Formula  Space group  Method  Remark  Magnetic moment [μB per atom]  measured
AlAg$_2$O$_2$  P$\bar{3}$m1  r2SCAN meta-GGA  -  0.0  -
Cu$_5$Bi$_6$O$_{12}$  P$\bar{1}$  GGA-PBEsol  -  0.0  -
Hf$_7$N$_7$Te$_3$  P$\bar{3}$  r2SCAN meta-GGA  -  0.0  -
KNbO2  P63/mmc  r2SCAN meta-GGA  -  0.0  -
Pb$_2$Ti$_2$HfC$_2$  R$\bar{3}$m  r2SCAN meta-GGA  -  0.0  -
AuPtRu$_3$Ti$_3$  P2/m  r2SCAN meta-GGA  -  0.0  -
B$_{15}$PN$_{16}$  P$\bar{3}$m1  HSE06+D3  -  0.0  -
Ga$_3$InSe$_5$  P1  r2SCAN+rVV10  -  0.0  -
Au4Ge3P5  P1  r2SCAN meta-GGA  -  0.0  -
ZrSr$_6$O$_8$  Fm$\bar{3}$m  PBE0  -  0.0  -
Zr$_4$GaP$_2$Te$_4$  Pmma  r2SCAN meta-GGA  -  0.0  -
IrBa$_3$Te$_5$  P6$_3$/mcm  r2SCAN meta-GGA  -  0.0  -
W$_5$Ge  P4/nmm  r2SCAN meta-GGA  -  0.0  -
Bi17Se4  R-3m  r2SCAN+D4  -  0.0  -
Al  I-43m  r2SCAN meta-GGA  -  0.0  -
In$_2$YB$_3$O$_9$  C2/c  HSE06 hybrid DFT  -  0.0  -
In$_2$Ni$_2$O$_7$  P$\bar{1}$  r2SCAN meta-GGA  -  0.0  -
Hf$_3$Si$_2$N$_6$  P6$_3$/mmc  r2SCAN meta-GGA  -  0.0  -
aluminum arsenate  P2/c  r2SCAN+rVV10  -  0.0  -
orthoferrite YFeO$_3$  -  GGA-PBEsol  -  0.0  -
Ga$_2$NdLaO$_6$  P2$_1$/m  r2SCAN meta-GGA  4f moments left out  0.0  -
Sc$_4$GdCaO$_8$  Pmn2$_1$  r2SCAN meta-GGA  -  0.0  -
Hf$_2$ScGe$_3$  Pnma  r2SCAN meta-GGA  -  0.0  -
Mo$_3$Te$_3$S  R$\bar{3}$  r2SCAN meta-GGA  -  0.0  -
Sr8Ru15As16  P-4m2  r2SCAN meta-GGA  -  0.0  -
Ba$_3$Ga$_3$Ge$_2$TaO$_{14}$  P321  r2SCAN meta-GGA  -  0.0  -
Mn5CoN2  Cmmm  r2SCAN meta-GGA  -  0.0  -
VGaBeO$_4$  Pnma  r2SCAN meta-GGA  the magnetic order is undecided  0.0  -
Mo$_2$V$_2$O$_{11}$  Pmn2$_1$  r2SCAN meta-GGA  -  0.0  -
La3ZrSb5  P63/mcm  r2SCAN+rVV10  -  0.0  -
GdCrO4  I41/amd  r2SCAN meta-GGA  the magnetic order is undecided  0.2  saturation moment per atom 1.312 μB (powder, 4 K, SQUID magnetometry at 9 T)
HfZr2Ni2  Pnnm  r2SCAN meta-GGA  -  0.0  -